Computed values

Task: estimate the PBEsol result for Al3Te2Se in C2/m.
Answer: cell volume per atom 22.8 Å³ per atom

Q: What does r2SCAN give for NiPt2W in I4/mmm?
A: The cell volume per atom is 14.1 Å³ per atom.

Experiment gives Li3Sb (Fm-3m) a volume of 17.64 Å³/atom (diffraction).
Q: What does PET-OMat-S+D3(BJ) (machine-learned potential) give for cubic lithium antimonide?
A: The cell volume per atom is 16.0 Å³ per atom.

Task: estimate the Stillinger-Weber (force field) result for ordered Cd0.5Hg0.25Zn0.25Se in Cm (under biaxial strain of -1.6% in the (001) plane).
Answer: cell volume per atom 26.0 Å³ per atom

Q: What does r2SCAN+SOC give for SnZnAg2Te4 in I-4 (under biaxial strain of +2.25% in the (001) plane)?
A: The cell volume per atom is 32.7 Å³ per atom.

Q: What does r2SCAN+rVV10 give for WRe2O8 in P-3m1?
A: The cell volume per atom is 15.0 Å³ per atom.

Q: What does PET-OMAD-S (machine-learned potential) give for B2Al2PSb2As in C2?
A: The cell volume per atom is 19.6 Å³ per atom.

Task: estimate the LDA result for Mg3Ba2Si in R-3m.
Answer: cell volume per atom 27.2 Å³ per atom

Q: What does r2SCAN+D3(BJ) give for BSF in P21/m?
A: The cell volume per atom is 15.1 Å³ per atom.

Q: What does r2SCAN give for Hg2Cd3MgSe6 in P3m1?
A: The cell volume per atom is 28.7 Å³ per atom.

Task: estimate the SOGGA11 result for ScTi2N in Cmmm.
Answer: cell volume per atom 15.6 Å³ per atom

Task: estimate the SevenNet-0 (machine-learned potential) result for NaRhS2 in P-3m1 (-1% uniaxial strain along [11-20]).
Answer: cell volume per atom 18.4 Å³ per atom